When Sc2O3 (Ia-3) is measured, the band gap is 6.3 eV. When Sc2O3 (cubic, Ia-3) is measured, the density is 3.86 g/cm³ (293 K). HSE gives A-type Sc₂O₃ a calculated least direct gap of 5.66 eV, a density of 4.18 g/cm³ and an energy above competing phases of 144 meV/atom. r2SCAN+U gives SrFe₂O₃Cl₂ (#71) a calculated least direct gap of 1.72 eV. HSE predicts that Ac2O2Te (P-3m1) has a calculated least direct gap of 2.06 eV. Experimentally, B2O3 (amorphous, vitreous) has a density of 1.8766 g/cm³ (273 K). r2SCAN0 predicts that B₂O₃ (#145) has a calculated least direct gap of 11.95 eV, a density of 3.21 g/cm³ and an energy above competing phases of 21 meV/atom. HSE gives KTaF₆ (#194) a calculated least direct gap of 8.72 eV. HSE gives HfAuAl (F-43m) a calculated least direct gap of 1.13 eV. HSE gives Ba₂PdTeO₆ (#225) a calculated least direct gap of 1.74 eV and a density of 7.10 g/cm³. GGA-PBE gives Tb₄Nb₂O₁₁ (#3) (remark: 4f levels left out) a calculated least direct gap of 2.66 eV. HSE gives NaCu₃S₂ (#111) a calculated least direct gap of 2.70 eV, a density of 3.46 g/cm³ and an energy above competing phases of 49 meV/atom. Experiment gives La2CrO6 (C2/c) a band gap of 2.39 eV (powder, diffuse reflectance absorption edge). HSE predicts that La₂CrO₆ (#68) has a calculated least direct gap of 3.13 eV. r²SCAN gives BeSiO₂(SO₄) (#19) a calculated least direct gap of 6.77 eV. r2SCANh predicts that CuAlPN₃ (#20) has a calculated least direct gap of 3.01 eV, a density of 4.64 g/cm³ and an energy above competing phases of 26 meV/atom.